DFT results

Crystal; Symmetry; Functional; Result; expt.
Ba2YGaS5; No. 2; r2SCAN+rVV10; "bandgap pressure coefficient αP -70.7 meV/GPa; calculated volume deformation potential of the band gap aV 3.01 eV; calculated slope of the minimum direct gap vs. ln(V/V0) 2.88 eV; bulk modulus (K) 42.6 GPa"; -
Ag4MnGe2S7; No. 9; r²SCAN; "bandgap pressure coefficient αP 53.0 meV/GPa; calculated volume deformation potential of the band gap aV -2.90 eV; calculated slope of the minimum direct gap vs. ln(V/V0) -2.90 eV; relative change in magnetic moment per unit volumetric strain, (dM/M)/(dV/V) 0.04; bulk modulus (K) 54.7 GPa"; -
platinum dioxide; No. 166; r2SCAN+rVV10; "bandgap pressure coefficient αP -40.7 meV/GPa; calculated volume deformation potential of the band gap aV 2.43 eV; calculated slope of the minimum direct gap vs. ln(V/V0) -0.11 eV; bulk modulus (K) 59.6 GPa"; PtO2 (Pa-3): bulk modulus = 314 GPa
InSbS3; No. 62; r2SCAN+rVV10; "bandgap pressure coefficient αP -71.2 meV/GPa; calculated volume deformation potential of the band gap aV 2.39 eV; calculated slope of the minimum direct gap vs. ln(V/V0) 2.82 eV; bulk modulus (K) 33.6 GPa"; -
PdPS; Pbcn; r2SCAN+rVV10; "bandgap pressure coefficient αP -78.4 meV/GPa; calculated volume deformation potential of the band gap aV 4.09 eV; calculated slope of the minimum direct gap vs. ln(V/V0) 3.03 eV; bulk modulus (K) 52.2 GPa"; -
CuFeAu2O6; C2/c; r2SCAN+U; "bandgap pressure coefficient αP 3.7 meV/GPa; calculated volume deformation potential of the band gap aV -0.50 eV; calculated slope of the minimum direct gap vs. ln(V/V0) -0.65 eV; relative change in magnetic moment per unit volumetric strain, (dM/M)/(dV/V) 0.10; bulk modulus (K) 134 GPa"; -
Sr4GeN4; No. 14; r²SCAN; "bandgap pressure coefficient αP 34.4 meV/GPa; calculated volume deformation potential of the band gap aV -2.39 eV; bulk modulus (K) 69.5 GPa"; -
Bi4V2O11; No. 14; r²SCAN; "bandgap pressure coefficient αP -33.9 meV/GPa; calculated volume deformation potential of the band gap aV 1.62 eV; bulk modulus (K) 47.8 GPa"; -
CaNiF4; C2/c; r2SCAN+U; "bandgap pressure coefficient αP 0.6 meV/GPa; calculated volume deformation potential of the band gap aV -0.05 eV; calculated slope of the minimum direct gap vs. ln(V/V0) 0.14 eV; relative change in magnetic moment per unit volumetric strain, (dM/M)/(dV/V) 0.00; bulk modulus (K) 84.7 GPa"; -
Zn4In2O7; No. 194; r²SCAN; "bandgap pressure coefficient αP 6.9 meV/GPa; calculated volume deformation potential of the band gap aV -1.04 eV; calculated slope of the minimum direct gap vs. ln(V/V0) -1.04 eV; bulk modulus (K) 150 GPa"; -
Tl3TiF6; No. 71; r2SCAN+U; "bandgap pressure coefficient αP -22.2 meV/GPa; calculated volume deformation potential of the band gap aV 0.66 eV; calculated slope of the minimum direct gap vs. ln(V/V0) 0.66 eV; relative change in magnetic moment per unit volumetric strain, (dM/M)/(dV/V) 0.02; bulk modulus (K) 29.8 GPa"; -
germane; No. 19; r2SCAN+rVV10; "bandgap pressure coefficient αP -3.2 meV/GPa; calculated volume deformation potential of the band gap aV 0.02 eV; calculated slope of the minimum direct gap vs. ln(V/V0) 0.01 eV; bulk modulus (K) 5.0 GPa"; -
delafossite copper scandium oxide; No. 166; r²SCAN; "bandgap pressure coefficient αP -3.9 meV/GPa; calculated volume deformation potential of the band gap aV 0.56 eV; calculated slope of the minimum direct gap vs. ln(V/V0) 0.56 eV; bulk modulus (K) 143 GPa"; -
BaTa2V2O11; No. 166; r²SCAN; "bandgap pressure coefficient αP 13.1 meV/GPa; calculated volume deformation potential of the band gap aV -1.20 eV; calculated slope of the minimum direct gap vs. ln(V/V0) -1.22 eV; bulk modulus (K) 91.6 GPa"; -
C4H12AgNSe5; Cc; r2SCAN+rVV10; "bandgap pressure coefficient αP -32.3 meV/GPa; calculated volume deformation potential of the band gap aV 0.39 eV; calculated slope of the minimum direct gap vs. ln(V/V0) 0.32 eV; bulk modulus (K) 12.1 GPa"; -
C10H24N2O2; No. 4; r2SCAN+rVV10; "bandgap pressure coefficient αP 172 meV/GPa; calculated volume deformation potential of the band gap aV -2.14 eV; calculated slope of the minimum direct gap vs. ln(V/V0) -2.45 eV; bulk modulus (K) 12.4 GPa"; -